First-principles data

At the r2SCAN meta-GGA level, CaNiPt$_4$ (P$\bar{6}$m2) shows a shear modulus of 69 GPa and a Young's modulus of 183 GPa.
According to r²SCAN+rVV10, CaCdGe2N4 (I-4) has a shear modulus of 57 GPa and a Young's modulus of 151 GPa.
At the DFT (PBEsol) level, MgPd$_5$Te$_4$ (C2) shows a shear modulus of 24 GPa and a Young's modulus of 64 GPa.
At the r2SCAN meta-GGA level, Be$_4$N$_4$Th (Cmmm) shows a shear modulus of 97 GPa and a Young's modulus of 247 GPa.
At the r2SCAN meta-GGA level, YSc3O6 (P21/m) shows a shear modulus of 91 GPa and a Young's modulus of 235 GPa.
According to r2SCAN meta-GGA, Hg$_8$Mn$_4$Ni$_8$W (P4/m) has a shear modulus of 29 GPa and a Young's modulus of 75 GPa.
At the r2SCAN meta-GGA level, Hf$_5$N$_8$RbSc$_2$ (P$\bar{3}$m1) shows a shear modulus of 119 GPa and a Young's modulus of 294 GPa.
According to r²SCAN+rVV10, AlCs$_3$Ga$_2$Te$_6$ (I$\bar{4}$m2) has a shear modulus of 18 GPa and a Young's modulus of 44 GPa.
At the r²SCAN+rVV10 level, GaMgSbTe (R3m) shows a shear modulus of 21 GPa and a Young's modulus of 55 GPa.
According to r2SCAN meta-GGA, ordered Mg$_{0.9375}$Zn$_{0.0625}$S (P$\bar{4}$2m) has a shear modulus of 22 GPa and a Young's modulus of 58 GPa.
According to r2SCAN meta-GGA, hexagonal Pd$_2$Si has a shear modulus of 54 GPa and a Young's modulus of 147 GPa.
At the r2SCAN meta-GGA level, WC-type NNb shows a shear modulus of 226 GPa and a Young's modulus of 553 GPa. As measured, NNb (hexagonal epsilon-NNb, P63/mmc) has a shear modulus of 200.5 GPa (ceramic, 300 K, ultrasonic interferometry). As measured, NNb (ε, hexagonal, P63/mmc) has a Young's modulus of 480 GPa.